DFT results

Sr4ZnCdBi4 (Cm, monoclinic) was studied in r2SCAN meta-GGA, where its volume equals 35 Å³ per atom.
ScGe2InSe5 (P3m1) was studied in rVV10, where its volume equals 25 Å³ per atom.
Within GGA-PBEsol, RbTcF6 (Fm-3m, cubic) ((110) plane strained biaxially by +1%) is found to have a volume of 26 Å³ per atom.
Within GGA-PBEsol, CaCuMgSi2 (I-4m2, tetragonal) is found to have a volume of 18 Å³ per atom.
Within HSE12s, HfTiPd2W2 (Imm2) (+2.25% uniaxial strain along [010]) is found to have a volume of 17 Å³ per atom.
Within HSE06 hybrid DFT, In3Ga2AsSb4 (R3m, rhombohedral) is found to have a volume of 31 Å³ per atom.
Within PET-OMat-S (machine-learned potential), Sr2MnWO6 (I4/m, tetragonal) (remark: not the ground state) is found to have a volume of 13 Å³ per atom. When Sr2MnWO6 (P21/c) is measured, the volume is 12.92 Å³/atom (diffraction).
Rh6CuNiAl4 (I4/mmm, tetragonal) ((100) plane strained biaxially by -2.25%) was studied in HSE06 hybrid DFT, where its volume equals 13 Å³ per atom.
diantimony tritelluride (I4_1md, tetragonal) was studied in DFT-LDA, where its volume equals 33 Å³ per atom. Experimentally, Sb2Te3 (R-3m) has a volume of 31.24 Å³/atom (diffraction).
Within r2SCAN meta-GGA, NbWCN (Pm) is found to have a volume of 11 Å³ per atom.
Cd5HgZn2S8 (P3m1, trigonal) was studied in r2SCAN meta-GGA, where its volume equals 24 Å³ per atom.
AlB3P3As (Pm, monoclinic) was studied in r2SCAN meta-GGA, where its volume equals 14 Å³ per atom.